Calculated properties

Pb5 S2 Se2 Te1 [R3m]; DFT (r2SCAN) (remark: doubtful); mean electron mass: 0.16 m_e
ordered Ba0.75Ca0.25Se [Pm-3m]; DFT (PBEsol); energy of formation: -2.00 eV/atom
yttrium sesquitelluride (Y2Te3) [R-3c]; DFT (r2SCAN); density: 5.187 g/cm³; mean distance to the nearest neighbour: 3.059 Å; lattice constant a: 7.685 Å; lattice constant c: 21.05 Å; mean distance from the Y site to its 6 nearest neighbours: 3.084 Å
Cu1 Mg1 Y2 [Cmmm]; DFT (r2SCAN); calculated band gap: 0.00 eV
D022 Pd3In, external pressure of 7.5 GPa; SCAN; volume: 15.2 Å³/atom
Cd1 Se2 Te2 Zn3 [Cm], +2.4% isotropic strain within the (001) plane; DFT (r2SCAN); volume: 27.8 Å³/atom
Bi2 In1 O1 Sc1 [P4/mmm]; optB88-vdW; density of states within about 0.2 eV of the Fermi level: 0.494 states/eV per atom
2H-WS2 [P63/mmc]; HSE06+D3(BJ); calculated smallest direct gap: 2.264 eV; vs observed: smallest direct gap 1.97 eV (spectroscopic ellipsometry)
Mo2 Nb1 Si6 [C222], +2% biaxial strain in (001), no Poisson relaxation; DFT (PBEsol); lowest optical phonon at the zone centre (negative if imaginary): 173.3 cm⁻¹
tetragonal hafnium dioxide, +1.2% isotropic strain within the (100) plane; PET-MAD-S 1.6+D3(BJ) (machine-learned potential); volume: 11.2 Å³/atom; vs observed: unstrained HfO2 (P21/c): volume 11.53 Å³/atom (diffraction)
cubic indium(III) phosphide [F-43m], -0.75% isotropic strain within the (110) plane; Vashishta (force field); energy relative to the unstrained cell: 1.094 meV/atom; mean in-plane stress, positive in tension: -0.929 GPa
tetragonal SrCuO2, under +2.25% shear between [110] and [001]; DFT (r2SCAN); calculated band gap: 0.00 eV; vs observed: unstrained SrCuO2 (phase not stated): optical gap 1.8 eV (charge-transfer gap)
Al2 As5 In4 N1 [Pm], at the lattice parameters of In4Al2NP5; DFT (r2SCAN); lowest optical phonon at the zone centre (negative if imaginary): 29.97 cm⁻¹
Al1 Ba1 Ga2 Zn1 [I-4m2], uniaxial strain ε = -2% along [001]; DFT (r2SCAN) (remark: without LO-TO splitting); top optical phonon: 258 cm-1
Fe1 O2 Se4 V1 Y2 [C2/m]; AM05; density of states within about 0.4 eV of the Fermi level: 0.707 states/eV per atom; spin polarisation near the Fermi level: -0.77 %; largest spin moment on one atom: 1.656 μB
N2 P1 Sn1 Zr4 [P-6m2]; DFT (PBEsol); energy of formation: -1.46 eV/atom